Simulation summary

| compound | symmetry | system | method | result | measured |
|---|---|---|---|---|---|
| SnSiO4 | Cmmm | - | r²SCAN+rVV10 | direction-averaged hole mass mh (harmonic mean) 1.347 m_e | - |
| GaAl2P2Sb | P3m1 | - | HSE03 | calculated band-gap energy 0.60 eV | - |
| zinc-blende GaAs | F-43m | +2% uniaxial strain along [111] | bond-order (force field) | cell volume per atom 23.0 Å³ per atom | unstrained GaAs (F-43m): volume 22.59 Å³/atom (diffraction) |
| YbMg2SbBi | P3m1 | -1.5% uniaxial strain along [0001] | SevenNet-l3i5 (machine-learned potential) | strain energy per atom 0.955 meV atom⁻¹; axial stress under uniaxial loading (tensile positive) -0.672 GPa | - |
| In4AlP5 | R3m | - | PBEsol | unit cell dimension a 4.098 Å; lattice parameter c 50.23 Å; density 4.372 g/cm³; average nearest-neighbor distance ⟨dNN⟩ 2.486 Å; minimum first-shell distance around P 2.359 Å; longest P bond length in the first coordination shell 2.558 Å | - |
| germanium-III | - | - | GFN1-xTB (tight binding) | cell volume per atom 22.4 Å³ per atom | volume 20.45 Å³/atom (diffraction) |
| GeSi7C8 | R3m | - | MACE-MPA-0 (machine-learned potential) | cell volume per atom 10.8 Å³ per atom | - |
| HfMo2N3 | P-3m1 | - | PBE | average DOS within approximately ±0.2 eV of the Fermi level 0.506 states/eV per atom | - |